Crystal & Space group & System & Functional & Remark & Computed band gap [eV] & expt. \\
\hline
M-carbon (C) & - & - & GW (G₀W₀@PBE) & - & 4.87 & C (diamond, Fd-3m): band gap = 5.6 eV \\
AuPd3 & Cmmm & at 1.5 GPa & HSE & - & 0.00 & - \\
TiNb4 & C2/m & -1.6% uniaxial strain along [100] & GGA-PBEsol & - & 0.00 & - \\
MoPt2 & Immm & -1% biaxial strain in the (010) plane & HSE & - & 0.00 & - \\
MgIn2 & I4/mmm & +4.5% uniaxial strain along [110], other dimensions held & DFT-LDA & - & 0.00 & - \\
Cs2InSb & P21/m & -0.5% uniaxial strain along [010] & RS-DDH & - & 0.95 & - \\
NiPtTe10 & C2/m & -1% biaxial strain in the (001) plane & GGA-PBEsol & - & 0.00 & - \\
HfCd & P4/nmm & on the lattice of HfAg & HSEsol & - & 0.00 & - \\
AgScInAl & Pmmm & +1.5% uniaxial strain along [010] & HSE & - & 0.00 & - \\
Al8N4AsP3 & Cm & - & OFR2 & doubtful: the gap is so narrow that the bands may be crossed or inverted & 0.09 & - \\
TlFeSe2 & C2/m & -1% uniaxial strain along [010] & HSE & not the ground state; doubtful & 0.00 & unstrained TlFeSe2 (C2/m): band gap = 0.68 eV (electrical conductivity vs temperature) \\
Zr4IrRhCo2 & Amm2 & - & HISS & - & 0.00 & - \\
Mn3Co4Ni5 & Pmm2 & - & GGA-PBEsol & - & 0.00 & - \\
CsMgF3 (caesium magnesium fluoride) & Pm-3m & started as Pm-3m & DSH & - & 12.18 & - \\
Ti2Mo5Co & Pmmm & - & r²SCAN & - & 0.00 & - \\
CaMnO3 (calcium manganese oxide) & Cmcm & - & HSE & - & 2.81 & CaMnO3 (Pnma): optical gap = 1.55 eV (at room temperature, from the onset of optical conductivity) \\